Calculated properties

Ba2LaNbO6 (C2/m), uniaxial strain ε = +1.5% along [001] / PBE / volume per atom 16.6 Å³ per atom; vs expt.: unstrained Ba2LaNbO6 (C2/m): volume 15.61 Å³/atom (300 K, diffraction)
MnVNP (Cc), (001) biaxial strain, ε = -1.6% / MACE-MPA-0 (machine-learned potential) / volume per atom 11.2 Å³ per atom
Sn4S2SeTe (Cmmm) / PET-OMAD-S (machine-learned potential) / volume per atom 26.3 Å³ per atom
BaHgSe2 (R-3m) / PBEsol / volume per atom 42.7 Å³ per atom; vs expt.: BaHgSe2 (Pmc21): volume 30.76 Å³/atom (153 K, diffraction)
SrPbTi2O6 (Pmm2), +3.6% uniaxial strain along [010] / PBE (remark: doubtful) / volume per atom 12.9 Å³ per atom
In2PAs (R3m) / PET-OMat-S (machine-learned potential) / volume per atom 28.0 Å³ per atom
SrZnRuO4 (I4mm) / MACE-MPA-0 (machine-learned potential) / volume per atom 13.2 Å³ per atom
ordered Ga0.6Al0.4P (Cm), uniaxial strain ε = -3% along [100] / SevenNet-0 (machine-learned potential) / volume per atom 20.6 Å³ per atom
chalcopyrite ZnGeP2 (I-42d) / PET-MAD-S 1.6 (machine-learned potential) / volume per atom 20.0 Å³ per atom; vs expt.: volume 20.05 Å³/atom (diffraction)
TiSi (Cmmm), +1.5% biaxial strain in the (001) plane / LDA / volume per atom 14.0 Å³ per atom
NaMoO2 (R-3m) / PBEsol / volume per atom 10.2 Å³ per atom
Ge (P43212), +0.75% uniaxial strain along [110] / MACE-MPA-0 (machine-learned potential) / volume per atom 22.0 Å³ per atom; vs expt.: unstrained Ge (P43212): volume 20.45 Å³/atom (diffraction)
Ge5C3 (Pm) / GFN1-xTB (tight binding) / volume per atom 15.3 Å³ per atom
ordered Hf0.5Zr0.5O2 (P-4m2), (110) biaxial strain, ε = +1% / PBE / volume per atom 11.6 Å³ per atom
Cs2TaNbO6 (Pmm2) / r²SCAN / volume per atom 18.1 Å³ per atom
SnGeSeTe (Amm2) / PBEsol / volume per atom 26.2 Å³ per atom
AlB5P6 (Amm2) / GFN1-xTB (tight binding) / volume per atom 17.6 Å³ per atom
NaBaZrBiO6 (F-43m), (001) biaxial strain, ε = +0.5% / PBEsol / volume per atom 14.5 Å³ per atom
MnFeGaAs (P2_1), (010) biaxial strain, ε = +0.75% / PBEsol / volume per atom 12.7 Å³ per atom
HgZnAl6 (P4/mmm), -2.4% biaxial strain in the (110) plane / r²SCAN / volume per atom 16.3 Å³ per atom
In2GaAlP4 (Fmm2) / GFN1-xTB (tight binding) / volume per atom 23.8 Å³ per atom
TaSnPt2Te8 (P2/m) / PET-MAD-S 1.6 (machine-learned potential) / volume per atom 28.7 Å³ per atom
NaCo5O3F5 (Cm), uniaxial strain ε = -3% along [010] / PBE (remark: not the ground state) / volume per atom 11.6 Å³ per atom
GaAl2Sb3 (P3m1), pressure: 2 GPa / PET-OMat-S (machine-learned potential) / volume per atom 29.0 Å³ per atom